DFT results

Within PBE, IrSiTi in Pnma, No. 62 (under uniaxial strain of +1.2% in the [010] direction) is found to have a density of states N(E) averaged over approximately EF ± 0.4 eV of 0.641 states/eV per atom.
C15 Al2Ca was studied in PET-MAD-S 1.6 (machine-learned potential), where its ΔEf equals -0.36 eV atom⁻¹. In the lab, Al2Ca (Fd-3m) shows a formation enthalpy of -100 kJ/mol.
ScGaO3 in P63/mmc (-1.2% biaxial strain in the (11-20) plane) was studied in PBEsol, where its cell volume per atom equals 10.8 Å³ per atom.
Within PBE, GaH9Sc2 in P-3m1, No. 164 is found to have a density of 1.767 g cm⁻³, a mean distance to the closest neighbouring atom of 1.818 Å, an a of 5.301 Å, a lattice parameter c of 6.515 Å and an average nearest-neighbor distance at the 6-coordinate Sc site of 1.949 Å.
CoFe in Cmmm, No. 65 was studied in LDA, where its cell volume per atom equals 10.6 Å³ per atom. Experiment gives CoFe (Pm-3m) a volume of 11.66 Å³/atom (diffraction).
BCo in Pnma, No. 62 was studied in PBE (remark: doubtful), where its density of states N(E) averaged over approximately EF ± 0.2 eV equals 0.210 states/eV per atom.
ordered GeSe0.5Te0.5 in Cm, No. 8 ((010) plane strained biaxially by +2%) was studied in LDA, where its elastic strain energy equals 5.318 meV per atom and its mean in-plane stress σ∥ (positive = tensile) equals 1.919 GPa.
Ba3PbS4 in Pm-3m, No. 221 was studied in PBEsol, where its hole effective mass mh* harmonically averaged over directions equals 0.217 m_0, its Hill shear modulus equals 25.92 GPa, its aggregate Young's modulus Y (VRH) equals 66.01 GPa, its single-crystal elastic constant C11 equals 112.0 GPa and its single-crystal elastic constant C12 equals 16.78 GPa.
PtNi3GeSi3 in Pm was studied in PBE, where its a equals 5.348 Å, its cell length b equals 3.453 Å, its lattice parameter c equals 5.810 Å, its density equals 8.173 g cm⁻³, its mean distance to the closest neighbouring atom equals 2.340 Å and its β angle of the conventional unit cell equals 90.14 degrees.
A 2D sheet of FeGa2S4 (under an in-plane biaxial strain of +2.25%) was studied in PBE+rVV10L, where its net magnetic moment μ equals 0.57 Bohr magnetons per atom.
Within rev-vdW-DF2, MoSe3TeW in P3m1, No. 156 ((0001) plane strained biaxially by -0.8%) is found to have an a of 3.334 Å, a lattice parameter c of 13.35 Å, a density of 8.328 g cm⁻³, a mean distance to the closest neighbouring atom of 2.574 Å, a min. W–1NN distance of 2.544 Å and a distance from tungsten to the furthest atom in its first coordination sphere of 2.717 Å.
WTiRu2O8 in P2/m was studied in PBEsol, where its cell volume per atom equals 10.6 Å³ per atom.